Calculated properties

GeZr (Cmcm)
functional: PBEsol, quasi-harmonic to first order
orientationally averaged linear TEC α at T = 300 K (GGA-PBEsol): 9.4 ppm/°C
average linear thermal expansion coefficient from 300 to 1000 K calculated with PBEsol: 10.0 ppm/°C
PBEsol Grüneisen parameter γ at 300 K: 1.75
(∂P/∂T)_V at 300 K from PBEsol: 3.72 MPa/K

La3HfBi5 (P63/mcm)
functional: PBEsol, at 300 K with vibrations
PBEsol volume at 300 K including vibrational effects: 29.66 Å3/atom
measured: volume 29.77 Å³/atom (293 K, diffraction)

AgSeF5 (Fmm2)
functional: rev-vdW-DF2
mean atomic volume: 18.3 Å3/atom

OsB (I41md)
functional: r²SCAN
ΔHf: -0.18 eV per atom

RbK2Ba2Bi3 (I-42m)
functional: r2SCAN+rVV10
ρ: 5.08 g/cm³
energy of cohesion: 2.61 eV per atom

In4LiNaYb (P-6m2)
functional: GGA-PBE
ρ: 6.20 g/cm³
energy above the lowest-energy combination of other phases: 65 meV per atom
energy of cohesion: 2.19 eV per atom
D(EF): 0.24 per eV per atom

BaGeZn (P63/mmc)
functional: GGA-PBEsol
mean linear thermal expansion coefficient at 300 K (full QHA, PBEsol): 16.2 ppm/°C
fraction of the positive thermal expansion canceled by negative-Grüneisen modes at 300 K (PBEsol): 3 %

NiPt2Zn (P4/mmm)
functional: r²SCAN
magnetic moment per atom: 0.30 μB/atom